DFT results

We ran MACE-MPA-0 (machine-learned potential) on Sr2HgB2O6 (R-3m) and found that its bulk elastic modulus is 89 GPa.
We ran PET-OMat-S (machine-learned potential) on Nb5Mo3 (R32) and found that its wavenumber of the lowest-lying optical phonon at the Brillouin zone centre (negative if imaginary) is 97.39 cm-1.
In the lab, CdSnO3 (Pnma) shows a band gap of 3.0 eV (powder). We ran DFT-PBE on CdSnO3 (Pnma) and found that its computed energy gap is 0.95 eV.
When TiTaNb5Ru7 (Amm2) (+2% [100] uniaxial strain) is calculated with DFT-PBE, the lattice parameter a is 3.141 Å, the unit-cell edge length b is 4.427 Å, the unit cell dimension c is 32.11 Å, the ρ_calc is 10.42 g/cm^3, the ⟨dNN⟩ is 2.668 Å and the shortest Ru–X distance (X in the first shell) is 2.576 Å.
We ran DFT-PBEsol on NiAs-type TiAs (P63/mmc) and found that its density of electronic states g(E) within roughly 0.2 eV on either side of the Fermi level is 0.846 states/eV per atom.
Experimentally, InP (F-43m) has a volume of 25.41 Å³/atom (diffraction). We ran DFT (LDA) on zincblende InP and found that its atomic volume is 24.6 Å^3/atom.
In the lab, Sc2S3 (Fddd) shows a band gap of 2.8 eV. We ran PBE0 on Sc2S3 (C2/m) and found that its computed energy gap is 2.67 eV.
We ran DFT (r2SCAN) on Ag5NS4Cl2 (Amm2) and found that its conduction-band effective mass is 0.32 m_e.